DFT results

AlPoI (Pnma) / r2SCAN+rVV10 / D_calc: 5.39 g/cm^3 / energy above the convex hull of competing phases: -35 meV atom⁻¹ / cohesion energy: 3.06 eV/atom
(110) Al3Ru5 surface (Im-3m), slab: large / r2SCAN / energy of fluorine adsorption with the regularized-restored SCAN (r²SCAN) functional: -1.06 eV
W2TeSe3 (P-6m2) / DD-RSH-CAM with spin-orbit coupling / computed excess of the smallest direct bandgap over the fundamental bandgap at the DD-RSH-CAM level: 0.00 eV
WS2 (R3m) / HSE06+D3 / computed direct band gap: 2.50 eV / computed band gap including spin-orbit coupling: 1.18 eV / D_calc: 8.21 g/cm^3 / energy above the convex hull of competing phases: -910 meV atom⁻¹; vs measured: smallest direct gap = 2.06 eV (3R, 77 K, A exciton transition energy, exciton binding not added), optical gap = 2.07 eV (3R), density = 7.73 g/cm³ (3R)
AlMgCsH6 (Imma) / r2SCAN / compression modulus: 37 GPa
Hf3Be5Tl (R-3m) / r2SCAN+rVV10 / shear modulus G: 72 GPa / Young's modulus E: 175 GPa
MgPb2CaTe2O12 (I41md) / r2SCAN+rVV10 / net magnetization: 0.00 μ_B/atom
LuTiSi (P4/nmm) / PBEsol / average volume per atom: 18.9 A^3/atom
(10-1) BiNa3O4 surface (P2/c), against: water / r2SCAN+rVV10 / VBM depth below vacuum (semi-local functional): 5.60 eV / electron affinity (semilocal DFT): 3.94 eV
Mg2Hf5O12 (P-1) / r2SCAN / ε_s: 20.3; vs measured: Mg2Hf5O12 (phase not stated): static permittivity = 22 (polycrystalline single-phase film)
AlF3 (P6/mmm) / r2SCAN / average volume per atom: 11.8 A^3/atom; vs measured: AlF3 (R-3c): volume = 10.90 Å³/atom (diffraction)
ScMg2CaSrLiN4 (P21/m) / r2SCAN / average volume per atom: 13.8 A^3/atom
Pb4SeS3 (Pm-3m) / r2SCAN+rVV10 / net magnetization: 0.00 μ_B/atom
ScHfZrAl (Pmmm), (001) surface / r2SCAN / surface energy γ: 1.65 J/m²
Cm3TaO7 (C2221) / r2SCAN / compression modulus: 140 GPa
PbNb2O6 (R3m) / PBEsol / E_f: -2.38 eV/atom
Ta4S (P4/nmm) / optB88-vdW / energy barrier for interlayer sliding: 12.02 meV/Å² / interlayer slip barrier (harder-to-shear interface if there are two): 12.02 meV/Å²
(213) Cu2TlO4 surface (I41/a) / r2SCAN+U+rVV10 / surface energy γ: 1.43 J/m²
VNb3O10 (P21/c) / HSE06 / computed E_gap: 3.10 eV
Ba2ZrTaO6 (Fm-3m) / r2SCAN / E_f: -3.37 eV/atom
AlLa5S4 (I4/m) / PBEsol / net magnetization: 0.00 μ_B/atom
SnCo2Ti2Sb (P-4m2) / r2SCAN / highest magnetic moment on any atom: 0.47 μ_B / saturation magnetisation μ_0M_s: 0.00 T / magnitude of the spin polarization at the Fermi level: 0.00 % / FM stabilisation energy against the most favourable competing order: -4 meV per magnetic atom
NiGaGe (R-3m), (01-12) surface, no spin / r2SCAN / workfunction: 4.75 eV
Li4Sr4Sb3As (Pmc21) / the study of doping limits (r2SCAN, against HSE06's band edges) / n-type doping limit (E_CBM − E_F): -0.20 eV / p-type dopability limit above the valence band edge: -0.78 eV
GeS (germanium(II) sulfide) (R-3m) / HSE06 / computed direct band gap: 0.81 eV / computed band gap including spin-orbit coupling: 0.48 eV; vs measured: GeS (Pnma): smallest direct gap = 1.7 eV (single crystal, 20 K, photoreflectance), band gap = 1.59 eV (single crystal, room-temperature absorption)
Ag2Ti2C (R-3m) / r2SCAN / net magnetization: 0.00 μ_B/atom
TaAu2AgSe4 (P-42m) / r2SCAN+rVV10 / net magnetization: 0.00 μ_B/atom
Pt3W (Cm) / r2SCAN / D_calc: 20.98 g/cm^3 / energy above the convex hull of competing phases: 18 meV atom⁻¹ / cohesion energy: 6.54 eV/atom / density of states at the Fermi level: 0.59 per eV per atom
Zn5MgK2O7 (Pmn21) / HSE06 / E_f: -1.63 eV/atom
Cr18Si5O33(CH3)5(BO3) (P3) / r2SCAN+U+rVV10 / highest magnetic moment on any atom: 2.41 μ_B / saturation magnetisation μ_0M_s: 0.00 T / FM stabilisation energy against the most favourable competing order: -85 meV per magnetic atom
CaHfO3 (calcium hafnium oxide) (Im-3) / r2SCAN / computed E_gap: 4.86 eV
CdNa2F4 (Fd-3m) / r2SCAN+rVV10 / E_f: -2.70 eV/atom